Computed values

r²SCAN+rVV10 predicts that Ga$_2$AlTe$_3$ (C2/m) has a magnetic moment per atom of 0.0 μB/atom.

r²SCAN+rVV10 predicts that RbPtAuS$_2$ (C2/m) has a crystal density of 7.37 g/cc, an energy above the convex hull of competing phases of 9 meV per atom and a crystal binding energy relative to isolated atoms of 4.11 eV per atom.

r²SCANh gives Ca2CuO2F2 (I4/mmm) a calculated bandgap of 1.8 eV.

r²SCAN+U+rVV10 gives MoCl$_3$ (P6$_3$/mcm) a largest atom-resolved magnetic moment of 2.09 μB, a spontaneous magnetization of 0.00 T and an energy gain of the FM state over the most stable alternative spin configuration of -144 meV per magnetic atom.

r²SCAN+rVV10 predicts that CsNaHg2S3 (Pmm2) has a volume of 27 Å3/atom.

r²SCAN+rVV10 predicts that Cs4Tc6S13 (C2/c) has a volume of 25 Å3/atom.

HSE06 hybrid DFT predicts that BaSe$_3$ (P$\bar{4}$2$_1$m) has a ΔE$_f$ of -1.2 eV per atom.

r²SCAN+rVV10 predicts that Na$_2$RuTaO$_6$ (P2$_1$/c) has a crystal density of 6.32 g/cc, an energy above the convex hull of competing phases of 9 meV per atom and a crystal binding energy relative to isolated atoms of 5.61 eV per atom.

r2SCAN meta-GGA predicts that bct In has a volume of 26 Å3/atom. In experiments on it, the volume is 26.14 Å³/atom (diffraction).

r2SCAN meta-GGA gives ScNbNi2Si2 (Pmn21) a volume of 14 Å3/atom.

r²SCANh predicts that CeCrOsO$_6$ (P312) has a calculated direct gap E$_g$^dir of 1.91 eV and a crystal density of 7.26 g/cc.

r²SCAN+U gives FeTaV$_2$O$_8$ (Immm) a largest atom-resolved magnetic moment of 3.99 μB, a spontaneous magnetization of 0.00 T and an energy gain of the FM state over the most stable alternative spin configuration of -23 meV per magnetic atom.

r²SCAN+rVV10 predicts that K$_2$NaInAs$_2$ (Ibam) has a crystal density of 3.53 g/cc and a crystal binding energy relative to isolated atoms of 2.61 eV per atom. Measurements on K2NaInAs2 (orthorhombic) find a density of 3.461 g/cm³ (calculated from X-ray cell).

r2SCAN meta-GGA gives Ni$_5$Be$_5$P (R3m) a magnetic moment per atom of 0.0 μB/atom.

r²SCAN+U predicts that TbMnO$_4$ (I4$_1$/amd) (remark: 4f moments left out) has a largest atom-resolved magnetic moment of 1.53 μB, a spontaneous magnetization of 0.00 T and an energy gain of the FM state over the most stable alternative spin configuration of -6 meV per magnetic atom.

DFT (PBE) gives Eu2GeS4 (Ama2) a ΔE$_f$ of -1.4 eV per atom.

r2SCAN meta-GGA predicts that Ca$_2$RhO$_4$ (Pbam) has a ΔE$_f$ of -2.3 eV per atom.

r2SCAN meta-GGA gives NbBe12 (I4/mmm) a crystal density of 2.97 g/cc, an energy above the convex hull of competing phases of -6 meV per atom, a crystal binding energy relative to isolated atoms of 4.16 eV per atom and a DOS at the Fermi level of 0.19 per eV per atom. Experimentally, it has a density of 2.91 g/cm³ (tetragonal, theoretical density).

r²SCAN+rVV10 gives CsSnBrCl$_2$ perovskite (P4/mmm) a calculated bandgap of 0.5 eV. When CsSnBrCl2 (alloy, Pm-3m) is measured, the band gap is 2.42 eV (diffuse reflectance).

DFT (PBE) predicts that Li$_2$NiZrO$_4$ (P4/mmm) has a largest atom-resolved magnetic moment of 1.27 μB, a spontaneous magnetization of 0.00 T and an energy gain of the FM state over the most stable alternative spin configuration of -231 meV per magnetic atom.

HSE06 hybrid DFT predicts that Na$_2$HgSnSe$_4$ (Pmn2$_1$) has a calculated bandgap of 1.6 eV.

r²SCAN+rVV10 gives IrSiS$_3$ (R$\bar{3}$) a ΔE$_f$ of -0.5 eV per atom.

r2SCAN meta-GGA gives sulvanite-type Cu$_3$TaSe$_4$ (P$\bar{4}$3m) a volume of 23 Å3/atom.

HSE06 hybrid DFT gives Mg$_3$N$_2$ (Pn$\bar{3}$m) a calculated direct gap E$_g$^dir of 2.43 eV and a crystal density of 2.68 g/cc. Measurements on Mg3N2 (Ia-3) find a band gap of 2.8 eV. Measurements on Mg3N2 (Mn2O3 type, Ia-3) find a density of 2.712 g/cm³.

r2SCAN meta-GGA predicts that Rb$_2$AlHF$_4$ (P4/mmm) has a ΔE$_f$ of -2.9 eV per atom.

r²SCAN+rVV10 predicts that SnI$_2$F$_2$ (C2/m) has a calculated bandgap of 1.3 eV.

r2SCAN meta-GGA predicts that TiRhP (F$\bar{4}$3m) has a crystal density of 6.44 g/cc, an energy above the convex hull of competing phases of 147 meV per atom and a crystal binding energy relative to isolated atoms of 5.60 eV per atom.

r2SCAN meta-GGA predicts that Na$_2$MgC$_4$ (P4$_2$/nmc) has a crystal density of 1.61 g/cc and a crystal binding energy relative to isolated atoms of 4.75 eV per atom.

DFT (PBE) gives Ru$_2$HfSi (Fm$\bar{3}$m) a calculated bandgap of 0.1 eV.

r²SCAN+U gives MoOF$_2$ (P2/m) a volume of 16 Å3/atom.

r²SCANh predicts that CuBS$_2$ (Pca2$_1$) has a magnetic moment per atom of 0.0 μB/atom.

HSEsol predicts that chalcopyrite ZnGeN$_2$ has a calculated direct gap E$_g$^dir of 3.13 eV, a crystal density of 6.22 g/cc and an energy above the convex hull of competing phases of 8 meV per atom. In the lab, ZnGeN2 (Pna21) shows a band gap of 3.3 eV (approximate value).